Benchmark for 9R Li (R-3m)

Lattice constant c: calculated: DFT (PBEsol) 22.44 Å; r2SCAN meta-GGA 22.37 Å | expt.: 22.765 Å (9-layer polytype, polycrystal, 20 K, neutron powder diffraction by Berliner et al.)
Lattice constant a: calculated: DFT (PBEsol) 3.054 Å; r2SCAN meta-GGA 3.075 Å | expt.: 3.101 Å (20 K, diffraction)
Volume: calculated: PET-OMat-S (machine-learned potential) 20.03 Å³/atom; r2SCAN meta-GGA 20.96 Å³/atom; vdW-DF 20.08 Å³/atom; optB86b-vdW 20.37 Å³/atom; rev-vdW-DF2 20.16 Å³/atom; HSE06 hybrid DFT 20.49 Å³/atom; MEAM (force field) 21.26 Å³/atom; HSE03 20.48 Å³/atom; MACE-MPA-0 (machine-learned potential) 19.97 Å³/atom; DFT (PBEsol) 20.08 Å³/atom; DFT-LDA 18.79 Å³/atom; DFT (PBE) 20.25 Å³/atom; r2SCAN-L 19.52 Å³/atom; vdW-DF-cx 20.87 Å³/atom | expt.: 21.06 Å³/atom (20 K, diffraction)
Band gap: calculated: vdW-DF-cx 0.00 eV; vdW-DF 0.00 eV; r2SCAN meta-GGA 0.00 eV; WC 0.00 eV; TASK 0.00 eV; r2SCAN+D4 0.00 eV; PBE+D3 0.00 eV; HSE06 hybrid DFT 0.00 eV; HSE03 0.00 eV; revPBE 0.00 eV; DFT-LDA 0.00 eV; DFT (PBE) 0.00 eV; r2SCAN-L 0.00 eV; DFT (PBEsol) 0.00 eV | expt.: 0 eV (a metal, no gap)
Superconducting temperature: calculated: isotropic Eliashberg theory in r2SCAN 0.2 K | expt.: 0.0004 K (roughly)